Computed values

* 6H-SiC (P63mc), Pd substituting for Si (site 3 of 3), 1 in 24: r²SCAN lattice parameter a 3.090 Å, c-axis lattice parameter 15.19 Å, ⟨dNN⟩ (dopant site, 4-fold coordination) 2.069 Å, relative change in mean atomic volume 1.266 %
* Ti2SbS (R3m), neutral antimony self-interstitial (Sb(i)), supercell of 52 atoms: GGA-PBEsol D(E) averaged from about 0.4 eV below to about 0.4 eV above EF 0.714 states/eV per atom
* manganese iron cobalt germanide (Mn6FeCo3Ge6) (P312): MACE-MPA-0 (machine-learned potential) formation energy -0.2 eV atom⁻¹
* rhombohedral LaFeO3 (R-3c): HSEsol maximum spin magnetic moment on a single atom 4.241 Bohr magnetons; vs experiment: LaFeO3 (Pnma): ordered moment 4.4 μB (for Fe, at 110 K, by neutron diffraction, on a polycrystal)
* Ti5Pd3 intermetallic (P4/mmm): GGA-PBEsol formation energy -0.5 eV atom⁻¹
* ScPd5Ag2 intermetallic, slab cut parallel to the (100) plane, ~8 Å thick ({110} of the parent tetragonal lattice), outermost Ag replaced by Au: HSE12 D(E) averaged from about 0.2 eV below to about 0.2 eV above EF 0.246 states/eV per atom
* Zr2NbPt9 (P4/mmm), neutral C interstitial, 24-atom cell: r²SCAN+rVV10 (remark: doubtful: the average over energy may be far from the value at the Fermi level itself, and can even change the other way) D(E) averaged from about 0.4 eV below to about 0.4 eV above EF 0.415 states/eV per atom
* Sc2Au4ZnGa (R-3m), (11-20) surface, 9.2 Å film: HISS work function 4.3 eV
* La2FeCo3As2N2 (Cm): GGA-PBEsol magnetic moment per atom 0.2 Bohr magnetons per atom
* LaYAu4 intermetallic (P4/mmm), (101) facet, 10.4 Å thick film: mTASK work function 3.6 eV
* Hf4CoAg intermetallic (P4/mmm): GGA-PBEsol mean atomic volume 18 Å^3/atom
* hafnium zirconium titanium nitride (Hf3ZrTiN5) (R3m), substitutional arsenic impurity at the nitrogen site (As(N)) (site 2 of 5), on 1 of 20 sublattice sites: r²SCAN lattice parameter a 3.213 Å, c-axis lattice parameter 39.24 Å, ⟨dNN⟩ (dopant site, 6-fold coordination) 2.482 Å, relative change in mean atomic volume 3.455 %
* NbCr intermetallic (Pm-3m): HSE D(E) averaged from about 0.2 eV below to about 0.2 eV above EF 0.661 states/eV per atom, Fermi velocity averaged over the Fermi surface 6.943 10⁵ m/s
* GaAsO4 (C2221), (110) surface, 5.0 Å film: HSE ionization potential 9.5 eV
* NbAg (Pm-3m): WC calculated bandgap 0.0 eV
* CoPt3Ni3, (010) film, about 7 Å thick (on the ordered crystal's own axes), with Pd for the outermost Pt: GGA-PBEsol magnetic moment per atom 0.7 Bohr magnetons per atom
* BaRhAl6 intermetallic (P4/mmm): LDA (VWN) D(E) averaged from about 0.4 eV below to about 0.4 eV above EF 0.391 states/eV per atom
* YGa2AlN4 (Pmm2): GGA-PBEsol median energy of optical excitations 6.166 eV
* barium strontium nickel oxide (BaSrNi2O6) (P-6m2): PBEsol+U me* 1.39 m_e
* iron cyanamide (P6_3/mmc), (11-20) facet, 6.1 Å thick film: GGA-PBEsol (remark: not the ground state) calculated bandgap 0.0 eV
* LiCoC4O4 (P-43m), substitutional boron impurity at the carbon site (B(C)), x_B = 12.5%: AM05 net spin magnetisation per cell 1 Bohr magnetons, maximum spin magnetic moment on a single atom 0.485 Bohr magnetons
* Al2B4PAs5 (Cm): HSE calculated largest energy gap near the Fermi level 1.210 eV, calculated energy of the lowest unoccupied state relative to the highest occupied state 1.210 eV
* cadmium gallium bismuth sulfide (CdGa4Bi4S) (R3m): GGA-PBEsol softest optical mode frequency at q = 0 (negative if unstable) 21.59 cm⁻¹
* Al2AsBi (I-42d), (110) facet, 8.5 Å thick film: GGA-PBEsol ionization potential 4.8 eV
* palladium indium arsenide (Pd3In2As) (Cmc2_1), (100) facet, 11.6 Å thick film: HISS (remark: doubtful: it includes the strain energy of another functional's geometry) surface energy γ 1.1 J m⁻²
* RhCo, (110) film, about 9 Å thick ({100} on the underlying cubic axes): MS-B86bl magnetic moment per atom 1.4 Bohr magnetons per atom
* Cu4Hg2Sn2Te7I (P1), closely spaced impurity pair: SevenNet-0 (machine-learned potential) E_int of the pair (< 0 for attraction) -0.007 eV
* barium titanium rhodium phosphide (BaTiRhP2) (I-4m2): PET-MAD-S 1.6 (machine-learned potential) formation energy -1.3 eV atom⁻¹
* Ni2CuSn4 intermetallic (R-3m), (10-11) facet, 3.6 Å thick film: HSE (remark: doubtful) work function 4.3 eV
* cubic GdCu5, substitutional manganese impurity at the copper site (Mn(Cu)) (6-fold site), on 1 of 20 sublattice sites: PBEsol+U+SOC D(E) averaged from about 0.4 eV below to about 0.4 eV above EF 0.464 states/eV per atom, net spin magnetisation per cell 32.09 Bohr magnetons, maximum spin magnetic moment on a single atom 6.881 Bohr magnetons, largest orbital moment magnitude on any atom 0.003 Bohr magnetons
* SrMgH4 (Cmc21), (010) surface, 19.9 Å film: sX-LDA (remark: doubtful: it includes the strain energy of another functional's geometry) surface energy γ 0.4 J m⁻²
* indium bismuth telluride (In3BiTe) (P2_1/m), (010) facet, 9.4 Å thick film: GGA-PBEsol nearest-neighbor distance averaged over all atoms 2.926 Å, film thickness t from the outermost nuclear positions 7.840 Å, shortest interatomic distance d_min 2.849 Å